Simulation summary

Crystal & Symmetry & Case & Method & Result & experiment \\
\hline
Ga$_{2}$Ge$_{2}$Te$_{5}$ & P$\bar{3}$m1 & +1% equibiaxial strain in (0001) & r2SCAN+rVV10 & a 4.125 Å; cell parameter along the c axis 16.58 Å; ρ 6.272 g cm⁻³; mean nearest-neighbour (NN) spacing 2.826 Å; distance from germanium to the closest atom in its first coordination shell 2.892 Å; maximum first-shell Ge–neighbour separation r$_{max}$ 2.955 Å & - \\
Ca$_{3}$LaPd$_{4}$ & P4/mmm & - & PBEsol & a 3.537 Å; cell parameter along the c axis 13.87 Å; ρ 6.554 g cm⁻³; mean nearest-neighbour (NN) spacing 3.028 Å & - \\
tungsten trioxide (WO$_{3}$) & Pm$\bar{3}$m & at 5 GPa & HSE06 & a 3.767 Å; ρ 7.200 g cm⁻³; mean nearest-neighbour (NN) spacing 1.884 Å; distance from tungsten to the closest atom in its first coordination shell 1.884 Å; maximum first-shell W–neighbour separation r$_{max}$ 1.884 Å; relative volume variation -1.781 % & WO3 (Pm-3m) at ambient pressure: a = 3.772 Å (powder); WO3 (monoclinic, P21/c) at ambient pressure: density = 7.2 g/cm³ \\
ordered Zr$_{0.5}$Ti$_{0.5}$Te$_{2}$ & P2/m & -2.4% equibiaxial strain in (100) & r2SCAN+D3(BJ) & a 6.711 Å; lattice parameter b 3.794 Å; cell parameter along the c axis 6.576 Å; ρ 6.442 g cm⁻³; mean nearest-neighbour (NN) spacing 2.791 Å; distance from zirconium to the closest atom in its first coordination shell 2.851 Å & Zr0.5Ti0.5Te2 (P2/m): c = 6.55 Å (X-ray diffraction, on the paper's own axes) \\
tetragonal CHN & I4mm & at 4 GPa & HSE06+D3 & a 3.859 Å; cell parameter along the c axis 4.142 Å; ρ 1.455 g cm⁻³; mean nearest-neighbour (NN) spacing 1.104 Å; distance from hydrogen to the closest atom in its first coordination shell 1.082 Å; maximum first-shell H–neighbour separation r$_{max}$ 1.082 Å & CHN (phase I (tetragonal, high-temperature), I4mm) at ambient pressure: a = 4.63, c = 4.34 Å (diffraction) \\
Cr$_{4}$TaW$_{4}$ & I4/mmm & at 12 GPa & r2SCAN & a 9.031 Å; cell parameter along the c axis 3.015 Å; ρ 15.18 g cm⁻³; mean nearest-neighbour (NN) spacing 2.565 Å; distance from chromium to the closest atom in its first coordination shell 2.534 Å; maximum first-shell Cr–neighbour separation r$_{max}$ 3.075 Å & - \\
Al$_{4}$Co$_{5}$ & I4/mmm & -4.5% equibiaxial strain in (001) & PBEsol & a 7.250 Å; cell parameter along the c axis 3.873 Å; ρ 6.569 g cm⁻³; mean nearest-neighbour (NN) spacing 2.290 Å; distance from aluminum to the closest atom in its first coordination shell 2.233 Å; maximum first-shell Al–neighbour separation r$_{max}$ 2.500 Å & - \\
Cu$_{9}$NiPt$_{2}$ & Cmmm & - & r2SCAN & a 5.156 Å; lattice parameter b 15.47 Å; cell parameter along the c axis 3.632 Å; ρ 11.70 g cm⁻³; mean nearest-neighbour (NN) spacing 2.524 Å; distance from copper to the closest atom in its first coordination shell 2.470 Å & - \\
ordered SrMg$_{0.5}$Cd$_{1.5}$SbBi & Cm & - & HSE06 & a 17.90 Å; lattice parameter b 4.796 Å; cell parameter along the c axis 8.286 Å; ρ 6.309 g cm⁻³; mean nearest-neighbour (NN) spacing 3.013 Å; β angle of the conventional unit cell 117.5 degrees & - \\
IrNi$_{8}$Ta$_{2}$ & C2/m & - & r2SCAN & a 13.22 Å; lattice parameter b 3.636 Å; cell parameter along the c axis 5.665 Å; ρ 12.86 g cm⁻³; mean nearest-neighbour (NN) spacing 2.495 Å; β angle of the conventional unit cell 103.9 degrees & - \\
ordered In$_{0.5}$Al$_{1.5}$BN$_{3}$ & P3m1 & at 10 GPa & r2SCAN & a 2.961 Å; cell parameter along the c axis 14.71 Å; ρ 4.479 g cm⁻³; mean nearest-neighbour (NN) spacing 1.723 Å & - \\
Mo$_{2}$S$_{8}$TaW & Cm & -1.2% equibiaxial strain in (100) & r2SCAN+D3(BJ) & a 25.14 Å; lattice parameter b 3.175 Å; cell parameter along the c axis 5.502 Å; ρ 6.303 g cm⁻³; mean nearest-neighbour (NN) spacing 2.403 Å; distance from tantalum to the closest atom in its first coordination shell 2.423 Å & - \\